Computed values

According to MS-PBEl, the (110) FeMnAs surface (F-43m, #216) (slab thickness = 7.7 Å) (remark: doubtful) has a magnetic moment of 0.66 μB per atom. At the DD-r²SCANH+SOC level, an As-for-Sb substitution (8-fold site) in CdSrRaSb2 (Cmc21, #36) (1 of 12 replaced) shows a calculated maximum gap around the Fermi energy of 1.033 eV and a calculated E_LUMO − E_HOMO of 1.033 eV. At the r²SCAN level, In5Lu3 (Cmmm, #65) shows a density of states within about 0.4 eV of the Fermi energy of 0.465 states/eV per atom. At the SG4 level, a slab model of the (100) surface of Zn2SrAs2 (thickness ≈ 8 Å, indices referred to the ordered cell) shows an E_vac − E_CBM of 3.46 eV. According to r²SCAN+SOC, the (110) InIr4Y5 surface (P4/mmm, #123) (slab thickness = 4.7 Å) (remark: doubtful) has a density of states within about 0.2 eV of the Fermi energy of 0.519 states/eV per atom. At the r²SCAN level, Al3P2Sb (I-4m2, #119) shows a unit-cell edge length a of 4.035 angstrom and a unit-cell edge length c of 17.12 angstrom. According to r²SCAN+D3(BJ), a Ti-for-vanadium substitution in a sheet of VSe5 (1 of 6 replaced) (remark: doubtful) has an E_vac − EF of 4.60 eV. At the GGA-PBEsol level, Co substituting for Ir in TaIrGe (F-43m) (1 in 8) shows a calculated maximum gap around the Fermi energy of 0.926 eV and a calculated E_LUMO − E_HOMO of 0.926 eV. Experiment gives undoped TaIrGe (cubic half-Heusler (LiAlSi-type), F-43m) a band gap of 1.64 eV (ceramic, 300 K, UV-vis diffuse reflectance).